Calculations on Fe2NiPb (No. 216) with DFT-r2SCAN yield a magnetic moment per atom of 1.44 Bohr magnetons per atom.
Measurements on MnCo2Sn (Fm-3m) find a net moment of 1.26 μB/atom (at 5 K, by SQUID magnetometry, on a polycrystal). With PBEsol+SOC, we obtain for MnCo2Sn (No. 225) (+3.38% [110]/[001] shear strain) a magnetic moment per atom of 1.26 Bohr magnetons per atom.
With HSE12s, we obtain for Co2AlGe (No. 123) a magnetic moment per atom of 0.54 Bohr magnetons per atom.
Calculations on Ni5Pd3Ag2 (No. 5) with GAM yield a magnetic moment per atom of 0.42 Bohr magnetons per atom.
With optB88-vdW, we obtain for Fr2MoAgCl6 (No. 225) (same cell size and shape as Fr2MoAgBr6) a magnetic moment per atom of 0.30 Bohr magnetons per atom.
With r2SCAN+D3(BJ), we obtain for Hf2VPt (No. 225) a magnetic moment per atom of 0.34 Bohr magnetons per atom.
Calculations on Na2MoBr6 (R-3) (-4.5% uniaxial strain along [11-20]) with SOGGA yield a magnetic moment per atom of 0.22 Bohr magnetons per atom.
With BLYP, we obtain for Sc3CoIn2 (No. 123) (remark: doubtful: the run may have ended in a false, metastable or unconverged electronic or spin state) a magnetic moment per atom of 0.11 Bohr magnetons per atom.